Calculated properties

When Ti2V2AlC3 in P3m1 is calculated with r2SCAN, the bulk modulus is 208 GPa.

We ran r2SCAN on NiSr in No. 194 and found that its bulk modulus is 32 GPa.

We ran r2SCAN on Rh3LuB2 in No. 191 and found that its bulk modulus is 232 GPa.

We ran r2SCAN on BaLa2S4 in I-42d and found that its bulk modulus is 61 GPa.

When CrTaTiB6 in No. 187 is calculated with r2SCAN, the bulk modulus is 264 GPa.

When ZnTi2C MAX phase is calculated with r2SCAN, the bulk modulus is 133 GPa.

When Cs2PoF6 in No. 225 is calculated with r2SCAN+rVV10, the bulk modulus is 16 GPa.

We ran r2SCAN+rVV10 on lead metastannate (PbSnO3) in No. 148 and found that its bulk modulus is 48 GPa.

When Na2SiN2 in No. 72 is calculated with r2SCAN+rVV10, the bulk modulus is 82 GPa.

Experiment gives TlBiS2 (R-3m) a bulk modulus of 37.65 GPa (powder, equation of state under pressure). We ran r2SCAN on TlBiS2 in R-3m and found that its bulk modulus is 46 GPa.

We ran r2SCAN+rVV10 on HgTl2Se4 in No. 31 and found that its bulk modulus is 31 GPa.

We ran r2SCAN on Be2Y2O5 in No. 9 and found that its bulk modulus is 169 GPa.

We ran r2SCAN+rVV10 on NaAgHg2F6 in R3 and found that its bulk modulus is 53 GPa.

We ran r2SCAN on Al2GeO5 in No. 15 and found that its bulk modulus is 236 GPa.

We ran r2SCAN on Cr3Ta3SiP2 in No. 189 and found that its bulk modulus is 254 GPa.

We ran r2SCAN on GaCuPtPd in No. 119 and found that its bulk modulus is 195 GPa.

When TlPdF6 in P42/m is calculated with r2SCAN, the bulk modulus is 91 GPa.

When LaCo3B2 in P6/mmm is calculated with r2SCAN, the bulk modulus is 191 GPa.

In experiments on MnCuO2 (C2/m), the bulk modulus is 116 GPa (monoclinic distorted delafossite, powder, synchrotron XRD in diamond anvil cell). When MnCuO2 in No. 12 is calculated with r2SCAN, the bulk modulus is 129 GPa.

When Lu4PbRbTe4 in No. 194 is calculated with r2SCAN, the bulk modulus is 44 GPa.

We ran r2SCAN+rVV10 on CsPbAs in R3m and found that its bulk modulus is 25 GPa.

We ran r2SCAN on Os3CoVTa3 in No. 166 and found that its bulk modulus is 270 GPa.

When ScBiSe3 in No. 10 is calculated with r2SCAN+rVV10, the bulk modulus is 35 GPa.

When MnLiB4 in No. 191 is calculated with r2SCAN, the bulk modulus is 141 GPa.

When RuLaGe in No. 129 is calculated with r2SCAN, the bulk modulus is 73 GPa.

When PbEuCa2O in No. 123 is calculated with r2SCAN+rVV10, the bulk modulus is 59 GPa.

We ran r2SCAN on Be3W2Si in No. 194 and found that its bulk modulus is 240 GPa.

When ZrReSi in P-62m is calculated with r2SCAN, the bulk modulus is 221 GPa.

When LiIrGe4 in I4/mcm is calculated with r2SCAN, the bulk modulus is 101 GPa.

When NiBaC2 in No. 119 is calculated with r2SCAN+rVV10, the bulk modulus is 64 GPa.

We ran r2SCAN on AlZn3Pd4 in No. 123 and found that its bulk modulus is 162 GPa.

We ran PBE on GaMg2Li in No. 225 and found that its bulk modulus is 40 GPa.